Compound & Symmetry & Method & Result & experimental value \\
\hline
double perovskite Sr$_2$ZnUO$_6$ & - & HSE06 hybrid DFT & calculated least direct gap 3.66 eV; calculated band gap with spin-orbit coupling 3.36 eV; calculated least direct gap with spin-orbit coupling 3.38 eV & - \\
BaAgF$_5$ & C2/c & HSE06 hybrid DFT & calculated least direct gap 2.08 eV; calculated band gap with spin-orbit coupling 2.09 eV & - \\
Sr$_2$ZnP$_2$ & Ibam & HSE06 hybrid DFT & calculated least direct gap 1.71 eV; calculated band gap with spin-orbit coupling 1.39 eV & - \\
YBSe$_3$ & P2$_1$/c & HSE06 hybrid DFT & calculated least direct gap 2.43 eV; calculated band gap with spin-orbit coupling 2.27 eV & - \\
RbCdAsO$_4$ & R$\bar{3}$ & HSE06 hybrid DFT & calculated least direct gap 4.25 eV; calculated band gap with spin-orbit coupling 4.11 eV & - \\
Ba$_6$Sc$_2$Ga$_4$O$_{15}$ & P2/c & HSE06 hybrid DFT & calculated least direct gap 5.14 eV; calculated band gap with spin-orbit coupling 5.13 eV & - \\
Sr$_3$Co$_3$O$_8$ & Cm & HSE06 hybrid DFT & calculated least direct gap 1.25 eV & - \\
CsTiPo$_2$ & C2/c & HSE06 hybrid DFT & calculated least direct gap 1.79 eV; calculated band gap with spin-orbit coupling 1.77 eV & - \\
NaScTe$_2$ & R$\bar{3}$m & r2SCAN+rVV10 & calculated least direct gap 1.53 eV; calculated band gap with spin-orbit coupling 0.65 eV & band gap = 1.2 eV (powder, optical absorption) \\
SrRuO$_3$ & C222$_1$ & HSE06 hybrid DFT & calculated least direct gap 1.34 eV & - \\
K$_3$HBrCl & P2$_1$/m & HSE06 hybrid DFT & calculated least direct gap 4.88 eV; calculated band gap with spin-orbit coupling 4.75 eV & - \\
SrMgF$_4$ & Cmc2$_1$ & GW (G0W0 from r2SCAN) & calculated least direct gap 11.68 eV; quasiparticle weight at valence top 0.82; quasiparticle weight at conduction bottom 0.90; calculated band gap with spin-orbit coupling 11.68 eV; calculated least direct gap with spin-orbit coupling 11.68 eV & - \\